Computed values

According to DFT-LDA, LaBiSc2O6 (space group R3) (on the lattice of LaBiAl2O6) has a theoretical lowest direct bandgap of 2.525 eV.
At the mBJ level, Mg<sub>2</sub>S<sub>3</sub>Sn (space group P-3m1) shows a theoretical lowest direct bandgap of 2.220 eV.
At the r²SCAN0 level, B<sub>2</sub>NP (space group Pmn2<sub>1</sub>) shows a theoretical lowest direct bandgap of 2.476 eV.
According to rSCAN, ordered Al<sub>2</sub>Sn<sub>0.5</sub>Si<sub>0.5</sub>Se (space group I-4) has a theoretical lowest direct bandgap of 1.462 eV.
According to AM05, LiZrPtIn (space group F-43m) has a theoretical lowest direct bandgap of 1.596 eV.
At the GFN1-xTB (tight binding) level, Mo3S3Se2Te (space group Cm) (+1.5% biaxial strain in the (001) plane) (remark: doubtful: it relaxed to a cell whose proportions differ from the given one's by over 8%) shows a theoretical lowest direct bandgap of 1.175 eV.
According to HSE06 hybrid DFT, NaN3 (space group R-3m) has a theoretical lowest direct bandgap of 5.897 eV.
At the HLE17 level, ordered In<sub>0.875</sub>Al<sub>0.125</sub>N (space group P3m1) shows a theoretical lowest direct bandgap of 0.464 eV.
At the B3LYP level, InN<sub>3</sub>Sc<sub>2</sub> (space group I4/mmm) (ε<sub>biax</sub> = +2.25% in the (001) plane) shows a theoretical lowest direct bandgap of 2.122 eV.
According to DD-PBE0, foordite (Nb<sub>2</sub>O<sub>6</sub>Sn) (ε<sub>biax</sub> = -4.5% in the (001) plane) has a theoretical lowest direct bandgap of 2.571 eV.
At the optB88-vdW level, SrCaBi4O8 (space group Cm) (-1.2% biaxial strain in the (100) plane) shows a theoretical lowest direct bandgap of 2.869 eV.
At the HSE06+D3 level, ordered GaTeBr<sub>0.5</sub>I<sub>0.5</sub> (space group Cm) shows a theoretical lowest direct bandgap of 1.835 eV.
According to HSE06 hybrid DFT, F<sub>6</sub>LiLuRb<sub>2</sub> (space group Fm-3m) has a theoretical lowest direct bandgap of 9.065 eV.
At the DFT (PBEsol) level, C (space group Fd-3m) (sheared by +1.12% between the [001] and [110] axes) shows a theoretical lowest direct bandgap of 5.382 eV. Experiment gives unstrained C (Fd-3m) a smallest direct gap of 7.3 eV (ultraviolet reflectance with Kramers-Kronig analysis).
According to DD-r²SCANH, Na2GeMoN4 (space group I-4) has a theoretical lowest direct bandgap of 3.750 eV.
According to r²SCAN+rVV10, SiTe (space group Cmc2<sub>1</sub>) has a theoretical lowest direct bandgap of 0.710 eV.
At the HSE06 hybrid DFT level, ordered ZnSn<sub>0.5</sub>Si<sub>0.5</sub>As<sub>2</sub> (space group I-42m) (ε<sub>biax</sub> = -1.6% in the (001) plane) shows a theoretical lowest direct bandgap of 0.846 eV, an E<sub>strained</sub> − E<sub>unstrained</sub> of 4.264 meV atom⁻¹ and an average in-plane stress (σ<sub>xx</sub> + σ<sub>yy</sub>)/2 (tensile > 0) of -1.863 GPa.
According to r2SCAN meta-GGA, ordered Cs<sub>0.5</sub>Rb<sub>0.5</sub>Se (space group Pmc2<sub>1</sub>) (lattice fixed to that of CsRbTe<sub>2</sub>) has a theoretical lowest direct bandgap of 1.708 eV.
At the PBE0 level, Mg2GeSe4 (space group Fd-3m) shows a theoretical lowest direct bandgap of 0.878 eV. When Mg2GeSe4 (orthorhombic, Pnma) is measured, the band gap is 2.02 eV (single crystal).
According to OFR2, ordered Sn<sub>0.5</sub>Si<sub>0.5</sub>O<sub>2</sub> (space group Cmmm) (under biaxial strain of +3% in the (010) plane, other dimensions fixed) has a theoretical lowest direct bandgap of 1.437 eV.
According to DFT (PBEsol), cubic CdSe (space group F-43m) (ε<sub>biax</sub> = -1.5% in the (111) plane) has a theoretical lowest direct bandgap of 0.460 eV. Experiment gives unstrained CdSe (zincblende, F-43m) a band gap of 1.7 eV (300 K).
According to HISS, ordered AuIn<sub>0.5</sub>Ga<sub>0.5</sub>Te<sub>2</sub> (space group I-42m) has a theoretical lowest direct bandgap of 0.260 eV.
At the DFT (PBEsol) level, AlGa<sub>2</sub>P<sub>2</sub>Sb (space group I-4m2) shows a theoretical lowest direct bandgap of 0.479 eV.
According to GW (G0W0 from r²SCAN), ordered Hf<sub>0.2</sub>Ti<sub>0.8</sub>S<sub>2</sub> (space group C2/m) (ε<sub>biax</sub> = -0.8% in the (001) plane) (remark: doubtful) has a theoretical lowest direct bandgap of 1.004 eV.
According to r2SCAN meta-GGA, Ba3SrNb2O9 (space group P-3m1) (+1.2% biaxial strain in the (0001) plane) has a theoretical lowest direct bandgap of 3.415 eV.
At the SOGGA level, Cd<sub>2</sub>S<sub>4</sub>Se<sub>3</sub>Zn<sub>5</sub> (space group R3m) shows a theoretical lowest direct bandgap of 0.615 eV.
At the HSE06+D3(BJ) level, FIO<sub>2</sub> (space group Cc) (remark: doubtful: it relaxed to a cell whose proportions differ from the given one's by over 8%) shows a theoretical lowest direct bandgap of 4.486 eV.
At the r²SCAN+D3(BJ)-ATM level, At<sub>3</sub>La (space group Cmcm) shows a theoretical lowest direct bandgap of 2.031 eV.
At the SCAN level, ordered RbMg<sub>0.5</sub>Zn<sub>0.5</sub>F<sub>3</sub> (space group Fm-3m) shows a theoretical lowest direct bandgap of 6.461 eV.
According to MGGAC, defect zinc blende P<sub>4</sub>Si<sub>3</sub> has a theoretical lowest direct bandgap of 1.142 eV.
According to HSE06+D3, H<sub>3</sub>ISi (space group Pmn2<sub>1</sub>) (pressure: 3 GPa) has a theoretical lowest direct bandgap of 3.675 eV.
According to HSE06 hybrid DFT, InAlWO6 (space group P-31c) (+2% biaxial strain in the (0001) plane) has a theoretical lowest direct bandgap of 4.136 eV.